Simulation summary

| Formula | Symmetry | Case | Functional | Remark | Volume [Å^3/atom] | observed |
|---|---|---|---|---|---|---|
| Mo3Pt2Cu3 | R32 | - | r²SCAN+rVV10 | - | 14 | - |
| HfTi4MoSi4 | P4/m | ε_[110] = +2.4%, uniaxial | r2SCAN | - | 16 | - |
| Au6ZnGa | P-6m2 | - | r2SCAN | - | 17 | - |
| Ba3ZrTi2O9 | Pmm2 | - | rigid-ion Morse (force field) | doubtful | 14 | - |
| C4H4AlI3N2 | P-1 | - | PET-MAD-S 1.6+D3(BJ) (machine-learned potential) | - | 19 | - |
| ordered Ba0.5Sr0.5Se0.75Te0.25 | Pmmm | biaxially strained by -1% in the (001) plane | PBEsol | - | 34 | - |
| Ag2HgBr2I2 | P1 | - | r²SCAN-L | - | 35 | - |
| LiCuBi2O2S2 | P-4m2 | - | rev-vdW-DF2 | - | 16 | - |
| D022 NbAl3 | I4/mmm | biaxially strained by +1% in the (110) plane | HISS | - | 16 | - |
| C3Si7 | Cm | - | PBEsol | - | 13 | - |
| LaAg5Se4 | C2/m | biaxially strained by -1.6% in the (100) plane | r2SCAN | - | 24 | - |
| ordered Mg0.25Hg0.75S0.5Se0.5 | R3m | biaxially strained by -1% in the (0001) plane | r2SCAN | - | 27 | - |
| ordered TiRhAs0.25P0.75 | P-43m | - | LDA | - | 15 | - |
| Nb3CoNi2Si3 | P3m1 | - | PBEsol | - | 15 | - |
| ordered PbS0.2Se0.8 | C2/m | biaxially strained by +2% in the (001) plane | r2SCAN | - | 30 | - |
| β-PbO2 | P42/mnm | +1% biaxial strain in the (001) plane | PBEsol | - | 14 | unstrained PbO2 (P42/mnm): volume 13.88 Å³/atom (diffraction) |